DFT results

DFT (PBE) predicts that zirconium titanium sulfide (Zr₂TiS₆) (space group No. 164) has a volume per atom of 18.6 Å³/atom.
MACE-MPA-0+D3(BJ) (machine-learned potential) gives ordered In₀.₅Al₁.₅O₃ (space group No. 146) a volume per atom of 9.5 Å³/atom.
DFT-LDA gives Cu2ZnGeSe4 (space group I-4) a volume per atom of 20.7 Å³/atom. Experimentally, Cu2ZnGeSe4 (I-42m) has a volume of 21.73 Å³/atom (diffraction).
DFT (PBE) predicts that NiAs-type MoN (-2% strain applied along the [1-100] axis) has a volume per atom of 9.9 Å³/atom. In experiments on unstrained MoN (P63mc), the volume is 10.01 Å³/atom (diffraction).
DFT (PBEsol) gives B₂SbP (space group No. 115) a volume per atom of 14.5 Å³/atom.
DFT (PBEsol) predicts that palladium platinum nickel silicide (PdPtNi₂Si₄) (space group No. 6) (+3% strain applied along the [010] axis) has a volume per atom of 13.5 Å³/atom.
MACE-MPA-0 (machine-learned potential) gives tantalum tungsten nitride (TaW₂N₃) (space group No. 155) a volume per atom of 10.2 Å³/atom.
EAM (force field) predicts that intermetallic Pd₃Au₅ (space group No. 99) has a volume per atom of 16.1 Å³/atom.
DFT (PBEsol) predicts that Li2AuZnCd4 (space group R3m) has a volume per atom of 17.2 Å³/atom.
DFT-LDA gives ordered RbCaAs₀.₅Sb₀.₅ (space group No. 99) ((001)-plane biaxial strain: +1.5%) a volume per atom of 36.0 Å³/atom.
DFT (PBEsol) predicts that Mg4ZnO5 (space group C2/m) has a volume per atom of 9.5 Å³/atom.
Tersoff (force field) gives orthorhombic tridymite (SiO2) (space group C2221) a volume per atom of 15.7 Å³/atom. As measured, SiO2 (C2221) has a volume of 15.08 Å³/atom (diffraction).
r2SCAN meta-GGA gives TaMoCSi (space group No. 160) ((0001)-plane biaxial strain: +0.8%) a volume per atom of 13.6 Å³/atom.
RPBE gives SOD-MgO a volume per atom of 15.7 Å³/atom. Experiment gives MgO (Fm-3m) a volume of 9.35 Å³/atom (300 K, diffraction).
DFT (PBE) gives CsMnI3 (space group P63/mmc) a volume per atom of 42.3 Å³/atom. Experiment gives it a volume of 40.42 Å³/atom (diffraction).
Buckingham (force field) gives rutile TiO2 (space group P42/mnm) (-1.5% uniaxial strain along [001]) a volume per atom of 10.1 Å³/atom. In experiments on unstrained TiO2 (P42/mnm), the volume is 10.39 Å³/atom (diffraction).
PBE+D3(BJ) gives SbB₅P₆ (space group No. 38) a volume per atom of 16.2 Å³/atom.
MACE-MPA-0 (machine-learned potential) gives lithium aluminum tin oxide (LiAlSn₂O₆) (space group No. 146) a volume per atom of 10.9 Å³/atom.
MACE-MPA-0 (machine-learned potential) predicts that La₂NiSiO₆ (space group No. 123) (remark: not the ground state) has a volume per atom of 11.4 Å³/atom.
PET-OMat-S (machine-learned potential) gives indium bismuth sulfide (InBiS₂) (space group No. 187) (at 3 gigapascals) a volume per atom of 27.3 Å³/atom.
r2SCAN meta-GGA predicts that strontium hafnium oxide (SrHfO₃) (space group No. 127) has a volume per atom of 13.6 Å³/atom.
DFT (PBEsol) gives lithium vanadium oxide (Li₈VO₆) (space group No. 148) a volume per atom of 8.0 Å³/atom.
DFT (PBEsol) predicts that ZrPtAl2 (space group Pmma) has a volume per atom of 16.4 Å³/atom.
DFT (PBEsol) gives LaTaP₂Cl₂ (space group No. 166) (at 4 gigapascals) a volume per atom of 20.8 Å³/atom.
PBE+D3(BJ) gives Sr₃Fe₂O₅Br₂ (space group No. 139) (+2.25% strain applied along the [001] axis) a volume per atom of 16.7 Å³/atom. Measurements on unstrained Sr3Fe2O5Br2 (I4/mmm) find a volume of 16.56 Å³/atom (diffraction).
PET-OMAD-S+D3(BJ) (machine-learned potential) gives Cd₂AsCl (space group No. 156) ((0001)-plane biaxial strain: -1.2%) a volume per atom of 27.1 Å³/atom.
AM05 predicts that LiNa2CuS2 (space group P-6m2) has a volume per atom of 17.8 Å³/atom.
DFT (PBEsol) gives Hf₂ZrGeO₈ (space group No. 25) a volume per atom of 10.7 Å³/atom.
LAK predicts that barium copper ruthenium oxide (BaCu₃Ru₄O₁₂) (space group No. 204) (remark: doubtful) has a volume per atom of 11.0 Å³/atom.
PET-MAD-S 1.6 (machine-learned potential) gives AlGaO3 (space group R3c) a volume per atom of 9.1 Å³/atom.
DFT (PBEsol) predicts that lithium iron oxide (Li₂FeO₃) (space group No. 36) ((100)-plane biaxial strain: -2%) (remark: doubtful: the cells may differ in a second way, such as a distortion that only some of them made, so their differences needn't come from the stated change) has a volume per atom of 10.6 Å³/atom.
MACE-MPA-0 (machine-learned potential) predicts that intermetallic CoNi₂Cu (space group No. 99) ((001)-plane biaxial strain: -2%) has a volume per atom of 11.0 Å³/atom.